Computed values

Compound, Space group, Theory, Volumetric expansion from zero-point vibrations relative to the static lattice [% of volume], 300 K volume [Å^3/atom], ρ(300 K) [g/cc], B_static [GPa], Bulk modulus at 0 K [GPa], Bulk modulus at 300 K [GPa], experimental value
anti-CdCl2-type Y2C, -, r2SCAN+rVV10, 0.41, 23.13, 4.54, 65, 64, 63, volume 22.71 Å³/atom (diffraction)
Co2B, "I4/mcm, No. 140", DFT (r2SCAN), 0.74, 8.71, 8.18, 277, 269, 264, "volume 8.85 Å³/atom (diffraction), density 8100 kg/m³"
Ti7SiN8, "Fm-3m, No. 225", DFT (r2SCAN), 0.85, 9.39, 5.25, 286, 278, 274, -
L12 Fe3Ga, "Pm-3m, No. 221", DFT (r2SCAN), 0.57, 12.23, 8.05, 167, 162, 156, volume 12.45 Å³/atom (diffraction)
Zr5Te4, "I4/m, No. 87", DFT (r2SCAN), 0.32, 25.71, 6.94, 72, 71, 69, "volume 24.74 Å³/atom (293 K, diffraction)"
Ti4CN3, "Pm-3m, No. 221", DFT (r2SCAN), 0.77, 9.73, 5.24, 288, 281, 277, -
rhombohedral Sb2Te3, "R-3m, No. 166", r2SCAN+rVV10, 0.26, 33.31, 6.24, 29, 28, 25, "volume 31.97 Å³/atom (302 K, diffraction), density 6.5 g/cm³ (300 K), bulk modulus 36.1 GPa (alpha, rhombohedral, powder, equation of state from earlier experiments)"
MoRu3, "P-6m2, No. 187", DFT (r2SCAN), 0.28, 14.12, 11.73, 313, 309, 304, -
Mn5B3, "I4/mcm, No. 140", DFT (r2SCAN), 0.93, 9.24, 6.90, 191, 180, 174, -
FeB-type TiB, -, DFT (r2SCAN), 0.74, 10.70, 4.55, 214, 209, 207, "volume 10.67 Å³/atom (diffraction), density 4.56 g/cm³ (orthorhombic, theoretical (X-ray) density)"
stannite Cu2HgSnSe4, "I-42m, No. 121", DFT (r2SCAN), 0.42, 24.92, 6.35, 60, 59, 58, "volume 24.25 Å³/atom (diffraction), density 6.514 g/cm³ (tetragonal, calculated from lattice parameters, X-ray)"
C54 TiSi2, -, DFT (r2SCAN), 0.68, 14.13, 4.08, 146, 143, 140, "volume 14.14 Å³/atom (diffraction), density 4.1 g/cm³, bulk modulus 148.9 GPa (single crystal, Hill average of Nakamura's measured elastic constants)"
B2 NiGa, -, DFT (r2SCAN), 0.58, 12.12, 8.79, 176, 172, 164, volume 12.09 Å³/atom (diffraction)
LaRu3B2, "P6/mmm, No. 191", DFT (r2SCAN), 0.52, 13.72, 9.36, 220, 216, 212, volume 13.63 Å³/atom (diffraction)
CoB, "Pnma, No. 62", DFT (r2SCAN), 0.85, 7.64, 7.57, 322, 312, 308, "volume 7.86 Å³/atom (diffraction), density 7.25 g/cm³ (291 K)"
B27 TiSi, -, DFT (r2SCAN), 0.60, 14.89, 4.24, 153, 150, 148, density 4.24 g/cm³ (orthorhombic)